Computed values

According to r2SCAN meta-GGA, Ga₂HgCoSr in P4/mmm, #123 has a lattice constant a of 4.590 Å, a lattice constant c of 5.075 Å, a density of 7.556 g/cm³ and a mean distance to the nearest neighbour of 2.534 Å.
At the DFT (PBEsol) level, Zn₃PbS₂Se₂ in Cmm2, #35 (remark: without LO-TO splitting) shows a top optical phonon of 325 cm-1.
According to DFT (PBEsol), TlHgRbCl₆ in P312, #149 has an elastic constant C33 of 12.54 GPa, an elastic constant C44 of 5.76 GPa, a Poisson's ratio (Hill average) of 0.367, a longitudinal speed of sound in a polycrystal of 2.244 km/s, a transverse speed of sound in a polycrystal of 1.029 km/s and an elastic Debye temperature of 108.5 K.
At the DFT (PBEsol) level, CuZr₃As in Cmcm, #63 shows a bulk modulus of 115 GPa.
At the r2SCAN meta-GGA level, Mo₂CrNbC₂N₂ in P3̄m1, #164 (-1.5% uniaxial strain along [11-20]) shows a volume of 9.9 Å³/atom.
At the HSE06 hybrid DFT level, delafossite AgLuO₂ shows a calculated band gap of 3.53 eV.
According to DFT-LDA, MnCo3Pd in Imm2 (remark: doubtful) has a density of states within about 0.2 eV of the Fermi level of 1.432 states/eV per atom, a spin polarisation near the Fermi level of -16.60 % and a largest spin moment on one atom of 1.326 μB.
At the r2SCAN meta-GGA level, TcCs₂F₆ in P3̄m1, #164 shows a lattice constant a of 6.241 Å, a lattice constant c of 4.952 Å, a density of 4.749 g/cm³ and a mean distance to the nearest neighbour of 2.207 Å. When it is measured, a = 6.24, c = 4.98 Å (200 K, diffraction).
According to DFT (PBEsol), Y₂SiMoO₈ in I4̄, #82 (remark: doubtful) has a hole mass (harmonic mean over directions) of 3.789 m_e.
According to HSE06 hybrid DFT, AgNa₂TlO₂ in I4/mmm, #139 has a calculated band gap of 0.00 eV.
According to DFT (PBEsol), InCs₂Cl₅ in P4/mmm, #123 has a static permittivity of 7.7.
According to DFT (PBEsol), Pd₅NiSi₃ in I4̄m2, #119 (-1.5% uniaxial strain along [100]) has a density of states within about 0.2 eV of the Fermi level of 0.508 states/eV per atom, an energy relative to the unstrained cell of 1.265 meV/atom and a uniaxial stress, positive in tension of -0.326 GPa.
According to rVV10, C₆H₁₅N₃O₇ in P2₁, #4 (at 2 GPa) has a calculated band gap of 3.59 eV.
At the r2SCAN meta-GGA level, Ni₃VSi₂ in P6̄m2, #187 shows a lattice constant a of 4.035 Å, a lattice constant c of 4.886 Å, a density of 6.826 g/cm³ and a mean distance to the nearest neighbour of 2.366 Å.
At the r2SCAN meta-GGA level, TiWV2C4 in C2/m shows a volume of 9.6 Å³/atom.
According to DFT (PBEsol), Mg2P2O7 in P21/c has a hole mass (harmonic mean over directions) of 3.062 m_e.
According to r2SCAN meta-GGA, CaMgZr2O6 in Pmn21 has a volume of 12.2 Å³/atom.
According to DFT (PBEsol), AlMn₃Ta₂ in Cmmm, #65 (-2.4% biaxial strain in the (001) plane) has a density of states within about 0.2 eV of the Fermi level of 0.751 states/eV per atom, a spin polarisation near the Fermi level of -66.08 %, a largest spin moment on one atom of 0.722 μB and a mean in-plane stress, positive in tension of -10.29 GPa.
According to r2SCAN meta-GGA, Au2Ag6As in Immm (on the lattice of Au2Ag6Sb) has a mean distance to the nearest neighbour of 2.916 Å and a mean distance from the As site to its 12 nearest neighbours of 2.974 Å.
At the DFT (PBEsol) level, GaCuBeSe₃ in Cc, #9 (+1% biaxial strain in the (001) plane, other dimensions held) shows a mean electron mass of 0.11 m_e.
According to DFT (PBEsol), AuSc₂ in I4/mmm, #139 has a volume of 20.8 Å³/atom.
At the BEEF-vdW level, ordered FeCoPd₂As₁.₅P₀.₅ in Fmm2, #42 (+3.6% shear strain between [010] and [001]) shows a density of states within about 0.4 eV of the Fermi level of 0.819 states/eV per atom.
According to PET-MAD-S 1.6+D3(BJ) (machine-learned potential), C₂H₁₀N₂O₅ in P2₁2₁2, #18 (at 2 GPa) (remark: without LO-TO splitting) has a top optical phonon of 3323 cm-1.
According to SevenNet-0 (machine-learned potential), Al₂PtRh₂IrMn₂ in P4̄m2, #115 (remark: without LO-TO splitting) has a top optical phonon of 267 cm-1.